1. SnNiZnF$_{6}$ in P312: r2SCAN+U theoretical least direct gap 3.76 eV, theoretical band gap with spin-orbit coupling 3.69 eV
2. double perovskite ReCdBa$_{2}$O$_{6}$: DFT (r2SCAN) theoretical least direct gap 0.21 eV, theoretical band gap with spin-orbit coupling 0.13 eV
3. Er3CuSiS7 in P63: DFT (r2SCAN) (remark: 4f levels left out) theoretical least direct gap 2.41 eV
4. BOYS (Sr$_{3}$Y(BO$_{3}$)$_{3}$) in R-3: DFT (r2SCAN) theoretical least direct gap 5.38 eV
5. GaLaOS$_{2}$ in Pbcm: DFT (r2SCAN) theoretical least direct gap 2.35 eV; vs expt.: band gap 3.0 eV (diffuse reflectance)
6. Ba7Nb(BO3)6 in R-3: DFT (r2SCAN) theoretical least direct gap 0.87 eV
7. Li$_{6}$O$_{5}$PBr in F-43m: DFT (r2SCAN) theoretical least direct gap 6.16 eV
8. BaInBF$_{6}$ in P1: r2SCAN+rVV10 theoretical least direct gap 4.44 eV